First-principles data

NiAgPt₂ (P4/mmm) by MACE-MPA-0 (machine-learned potential) => volume 15 Å³/atom
ordered AlP₀.₇₅As₀.₂₅ (P-4m2), (001) plane strained biaxially by +0.75% by HSE06@PBE => computed smallest direct gap 2.184 eV
GaN (Fmm2), P = 1.5 GPa by PBE (remark: doubtful: it includes the strain energy of another functional's geometry) => enthalpy relative to the P63/mmc structure -37.00 meV/atom
double perovskite Ba₂LuTaO₆ by PBEsol => static permittivity 49
InGaAsSb (P3m1), (0001) plane strained biaxially by -0.5% by PET-MAD-S 1.6 (machine-learned potential) => volume 29 Å³/atom
Cd2B2O5 (P-1), +1.5% biaxial strain in the (010) plane, other dimensions held by PBE => mean distance to the nearest neighbour 1.576 Å, shortest distance from Cd to its first shell of neighbours 2.257 Å, longest distance from Cd to its first shell of neighbours 2.575 Å
CdGeAs2 (Aem2) by PET-OMAD-S (machine-learned potential) => energy of formation 0.0 eV/atom; vs measured: CdGeAs2 (I-42d): formation enthalpy -64.8 kJ/mol
BaAg₂SnS₄ (I222), (001) plane strained biaxially by +0.5% by SevenNet-l3i5 (machine-learned potential) => volume 26 Å³/atom; vs measured: unstrained BaAg2SnS4 (I222): volume 24.78 Å³/atom (diffraction)
cubic perovskite KNiF₃, +1.6% biaxial (001) strain at constant perpendicular cell length by RPBE (remark: doubtful; without LO-TO splitting) => top optical phonon 363 cm-1; vs measured: unstrained KNiF3 (cubic perovskite, Pm-3m): highest zone-centre phonon 446 cm⁻¹ (infrared-active stretching mode, infrared spectroscopy)
ThGeO₄ (I4₁/amd), uniaxial [100] strain of -2% by r²SCAN+rVV10 => computed band gap 4.5 eV
LiCo₂O₄ (Imma) by PET-OMat-S (machine-learned potential) (remark: not the ground state) => shear modulus (Hill average) 56.87 GPa, Young's modulus (Hill average) 147.5 GPa, Poisson's ratio (Hill average) 0.297, longitudinal speed of sound in a polycrystal 6.440 km/s, transverse speed of sound in a polycrystal 3.462 km/s, elastic Debye temperature 544.5 K
ordered Mg₀.₅Zn₀.₅Se (P-4m2) by PBEsol => computed smallest direct gap 1.754 eV